- Al3 B3 N3 P1 Sb2 (P6̄2m): PBE+D3(BJ) ρ_calc 3.908 g/cm³, average nearest-neighbour interatomic distance 1.891 Å, cell length a 5.806 Å, unit-cell parameter c 6.259 Å, mean P–neighbor distance (3 nearest neighbors) 1.757 Å, mean Sb–neighbor distance (3 nearest neighbors) 2.030 Å
- Ge2 Si3 Sn5 (R3m): PBEsol ρ_calc 4.957 g/cm³, average nearest-neighbour interatomic distance 2.559 Å, cell length a 4.241 Å, unit-cell parameter c 53.10 Å, mean Ge–neighbor distance (4 nearest neighbors) 2.537 Å, mean Si–neighbor distance (4 nearest neighbors) 2.550 Å
- Hf1 O9 Pb3 Ti1 Zr1 (Pm): PBEsol ρ_calc 8.795 g/cm³, average nearest-neighbour interatomic distance 2.062 Å, cell length a 5.857 Å, b 4.041 Å, unit-cell parameter c 9.096 Å, conventional unit cell angle β 108.2 degrees
- Ca2 O6 Sn1 Ti1 (P4/mmm): r²SCAN ρ_calc 4.640 g/cm³, average nearest-neighbour interatomic distance 2.112 Å, cell length a 5.570 Å, unit-cell parameter c 3.954 Å, mean Ca–neighbor distance (12 nearest neighbors) 2.789 Å
- As1 Na6 P1 S4 Se4 (P1): PBEsol ρ_calc 3.160 g/cm³, average nearest-neighbour interatomic distance 2.449 Å, cell length a 7.093 Å, b 7.124 Å, unit-cell parameter c 7.157 Å, mean P–neighbor distance (4 nearest neighbors) 2.149 Å
- In4 S1 Te3 (Pm): PBE+D3(BJ) ρ_calc 5.481 g/cm³, average nearest-neighbour interatomic distance 2.730 Å, cell length a 7.286 Å, b 4.217 Å, unit-cell parameter c 8.952 Å, conventional unit cell angle β 105.7 degrees
- N2 Nb1 Zr1 (P4/mmm): PBE ρ_calc 7.704 g/cm³, average nearest-neighbour interatomic distance 2.253 Å, mean Zr–neighbor distance (6 nearest neighbors) 2.253 Å, mean Nb–neighbor distance (6 nearest neighbors) 2.253 Å
- chalcopyrite LiAlTe₂: PBEsol ρ_calc 4.064 g/cm³, average nearest-neighbour interatomic distance 2.653 Å, cell length a 6.341 Å, unit-cell parameter c 11.75 Å, mean Al–neighbor distance (4 nearest neighbors) 2.624 Å [experiment: a = 6.351, c = 11.691 Å]
- Al1 As4 Ga3 In2 Sb2 (C2): r²SCAN ρ_calc 5.239 g/cm³, average nearest-neighbour interatomic distance 2.542 Å, cell length a 5.963 Å, b 18.00 Å, unit-cell parameter c 5.961 Å, conventional unit cell angle β 90.38 degrees
- Nb2 Si6 Ta1 (C222): PBE ρ_calc 6.708 g/cm³, average nearest-neighbour interatomic distance 2.587 Å, cell length a 4.813 Å, b 8.332 Å, unit-cell parameter c 6.609 Å, mean Ta–neighbor distance (10 nearest neighbors) 2.718 Å
- O4 Sn1 Zr1 (P2₁/c): PBEsol ρ_calc 6.649 g/cm³, average nearest-neighbour interatomic distance 2.072 Å, cell length a 5.171 Å, b 5.141 Å, unit-cell parameter c 5.152 Å, conventional unit cell angle β 92.53 degrees
- wolframite-type ScTaO₄ (P2/c): PBEsol ρ_calc 6.917 g/cm³, average nearest-neighbour interatomic distance 1.955 Å, cell length a 4.804 Å, b 5.679 Å, unit-cell parameter c 5.104 Å, conventional unit cell angle β 91.43 degrees